Calculated properties

Crystal; Symmetry; Method; Remark; Result; experiment
Sr2Cd(PO4)2; R-3m; r²SCAN; -; "theoretical density 4.97 g/cm³; atomisation energy per atom 5.38 eV atom⁻¹"; -
(102) As1 Ga1 Ge2 Hg8 Te16 surface; P4̄, No. 81; r2SCAN+rVV10; perhaps lowered by a distortion; γ_surf 0.35 J m⁻²; -
Al2 O4 Sr1; C2, No. 5; HSE; -; computed energy band gap 5.90 eV; Al2 O4 Sr1 (P21): optical gap = 6.5 eV (onset of fundamental absorption in VUV spectra)
(201) Be3 Ir4 V1 surface; Pmmn, No. 59; r²SCAN; -; workfunction 4.65 eV; -
Br1 La3 O2 Os1 Sb1 Si1; P4/nmm, No. 129; r2SCAN+rVV10; -; mean atomic volume 21.5 A^3/atom; -
Hf5 Hg3 N5 Sc1; P3m1, No. 156; r²SCAN; -; formation energy -1.45 eV atom⁻¹; -
ordered NaMg₀.₇₅Zn₀.₂₅H₃; P1̄, No. 2; r²SCAN; -; ε∞ (r2SCAN) 3.71; -
(102) As1 Mn1 N1 Th1 surface; P4/nmm, No. 129; r²SCAN; on (102), nearest to N and Th; DFT-r2SCAN energy of side-by-side H₂ dissociation products -0.45 eV; -